crystal	space group	theory	result	measured
MnGeF6	Fm-3m	r2SCAN+U	∂E_g/∂p -41.7 meV/GPa; calculated bandgap volume deformation potential α_V 3.51 eV; calculated direct-gap volume deformation potential a_V 3.51 eV; volume scaling exponent of the magnetic moment 0.03; bulk modulus (K) 84.2 GPa	-
tetragonal Mg₁₄CdZnO₁₆	P4/mmm, no. 123	r2SCAN meta-GGA	∂E_g/∂p 33.7 meV/GPa; calculated bandgap volume deformation potential α_V -5.59 eV; bulk modulus (K) 166 GPa	-
manganochromite (MnCr₂O₄)	-	r2SCAN+U	∂E_g/∂p -2.9 meV/GPa; calculated bandgap volume deformation potential α_V 0.55 eV; volume scaling exponent of the magnetic moment 0.23; bulk modulus (K) 187 GPa	bulk modulus 212 GPa (powder, 300 K, synchrotron XRD in helium-loaded diamond-anvil cell)
B2 SrTe	-	r2SCAN+rVV10	∂E_g/∂p -41.5 meV/GPa; calculated bandgap volume deformation potential α_V 1.66 eV; calculated direct-gap volume deformation potential a_V 1.66 eV; bulk modulus (K) 40.1 GPa	SrTe (Fm-3m): bulk modulus 40 GPa (powder, high-pressure X-ray diffraction)